With rVV10, we obtain for Se_S in α-GeS (1/16 substitution) a ΔE_sub of 0.4 eV.

With PBE, we obtain for Ga_Be in As₂BeGe [R3m, #160] (1/7 substitution) a density of electronic states g(E) within roughly 0.4 eV on either side of the Fermi level of 0.119 states/eV per atom.

With PBE+D3(BJ), we obtain for As substituting for Te in Sn2S2SeTe [P3m1] (1 in 4) a ΔE_sub of 0.6 eV.

With PBE+D3(BJ), we obtain for As substituting for Te in Ti3Se4Te2 [P-3m1] (1 in 8) a ΔE_sub of 0.6 eV.

Calculations on O₇Sc₂SiTi [Cm, #8] with PBE (remark: doubtful) yield a hole eff. mass (directional harmonic avg.) of 5.335 m0.

Calculations on CuLiNbZr [Pmm2, #25] with PBE yield a lowest ω_opt(Γ) (< 0 if imaginary) of 54.30 cm-1.

Calculations on As_Se (site 1 of 2) in SSe₂Zn₃ [P3m1, #156] (1/8 substitution) with r²SCAN0 yield a calculated widest band gap in the vicinity of the Fermi level of 2.211 eV and a calculated gap between the highest occupied and lowest unoccupied levels of 0.000 eV.

Calculations on V_O⁰ (site 4 of 6) in Hf₃O₈Zr [Amm2, #38] (24-atom simulation cell) with PBE0@PBE yield a calculated widest band gap in the vicinity of the Fermi level of 3.535 eV and a calculated gap between the highest occupied and lowest unoccupied levels of 2.914 eV.

Calculations on the (1 1 1) alpha-Sn surface [Fd3̄m, #227] (H-capped slab of thickness 11.3 Å) with PBEsol yield an IP of 4.6 eV.

With LDA, we obtain for a sheet of 3R-MoSe2 [R3m] (1 layer) a hole eff. mass (directional harmonic avg.) of 0.657 m0.

Calculations on the (1 0 0) B₂GaN₃ surface [Imm2, #44] (6.8 Å thick layer) with PBEsol yield a CBM depth below vacuum of 3.8 eV.

Calculations on the (1 1 1) fluorite-type In₂Pt surface (11.2 Å thick layer) with PBE yield a vacuum work function of 4.0 eV.

Calculations on B₃GaIn₂N₆ [P6̄, #174] with LDA (remark: doubtful: it includes the strain energy of another functional's geometry) yield a heat of formation of -0.4 eV per atom.

Calculations on a 2D slab of Cl₄MgZn [P2/m, #10] (2 monolayers) with RPBE+D3 yield a CBM depth below vacuum of 3.2 eV.

Calculations on Al_Zn in GeMg₂S₈SiZn₂ [C2/m, #12] (1/4 substitution) with r²SCAN+D3(BJ)-ATM (remark: doubtful: it includes the strain energy of another functional's geometry) yield a ΔE_sub of -1.6 eV.

With PBE, we obtain for Sb_C in CSi₆Sn [R3m, #160] (1/4 substitution) a ΔE_sub of -1.7 eV.

With PBE, we obtain for Mo_Ta in body-centered cubic Ta (6.25% Mo doping) a density of electronic states g(E) within roughly 0.4 eV on either side of the Fermi level of 1.253 states/eV per atom.

Calculations on brookite (O₂Ti) with PBE yield an a-axis length of 5.177 Å, a b of 9.264 Å, a c-axis lattice parameter of 5.506 Å, a calculated density of 4.017 g/cm³, a mean NN distance of 1.888 Å and a minimum interatomic distance of 1.866 Å. In the lab, it shows a = 5.145, b = 9.184, c = 5.447 Å (diffraction, on the paper's own axes) and a density of 4170 kg/m³ (brookite).

With PBEsol, we obtain for Pb4SSe2Te [C2/m] (remark: doubtful) a hole eff. mass (directional harmonic avg.) of 0.106 m0.

With r2SCAN, we obtain for AlGaIn₂P₄ [Pm, #6] a mean nearest-neighbour (NN) distance of indium for a coordination number of 4 of 2.544 Å and a mean nearest-neighbour (NN) distance of aluminum for a coordination number of 4 of 2.380 Å.

With PBE, we obtain for the (1 0 0) HfO₄Ti surface [P4̄2₁m, #113] (4.8 Å thick layer) a CBM depth below vacuum of 4.2 eV.

With rVV10, we obtain for Y substituting for Zr (site 2 of 2) in HfZr3O8 [Amm2] (1 in 6) (remark: doubtful: it includes the strain energy of another functional's geometry) a ΔE_sub of 1.9 eV.

With PBE, we obtain for the (0001) MoRu₃ surface [P6₃/mmc, #194] (6.5 Å thick layer) a vacuum work function of 4.8 eV.

Calculations on the (1 0 0) Ge₃Sn surface [Pmn2₁, #31] (H-capped slab of thickness 6.3 Å) with PBE yield a slab thickness between the outermost non-H nuclei of 4.201 Å and a shortest distance between non-H atoms of 2.468 Å.